crystal & symmetry & experimental value & theory & remark & result \\
\hline
monoclinic Ba$_2$CaGa$_2$P$_4$ & C2/m & - & HSE & - & calculated band gap 0.85 eV \\
tetragonal Ta$_2$Co$_2$RuIrZn$_2$ & P$\bar{4}$m2 & - & r²SCAN & - & colour parameter L* 76; a* value -2; color parameter b* 1; C* (CIELAB color) 2 \\
MnTa4C2S4 & P2/m & - & r²SCAN & metallic, and in good metals electrons carry most of the heat & ratio of bulk to shear moduli (K/G) 1.61; longitudinal speed of sound 4.96 km/s; transverse wave speed c$_T$ 2.89 km/s; Debye-averaged speed of sound 3.21 km/s; θ$_D$ 384 K; lower limit of lattice thermal conductivity 0.97 W m⁻¹ K⁻¹ \\
monoclinic CsKAgBr$_3$ & P2$_1$/m & - & r2SCAN+rVV10 & - & VB1–VB2 splitting 0.00 eV \\
α-Tb & - & volume = 32.13 Å³/atom (diffraction) & r²SCAN & - & volume per atom 32.7 A^3/atom \\
KTl2UCl8 & P2/m & - & r2SCAN+rVV10 & - & VBM offset between the two spin channels 0.03 eV; opposite-spin CBM relative to the overall CBM 0.30 eV \\
hexagonal Ho$_7$Rh$_3$ & P6$_3$mc & - & r²SCAN & metallic, and in good metals electrons carry most of the heat & ratio of bulk to shear moduli (K/G) 2.89; longitudinal speed of sound 3.11 km/s; transverse wave speed c$_T$ 1.51 km/s; Debye-averaged speed of sound 1.70 km/s; θ$_D$ 173 K; lower limit of lattice thermal conductivity 0.40 W m⁻¹ K⁻¹ \\
monoclinic V(BF$_4$)$_2$ & C2/m & - & r2SCAN+U+rVV10 & - & calculated band gap 3.75 eV \\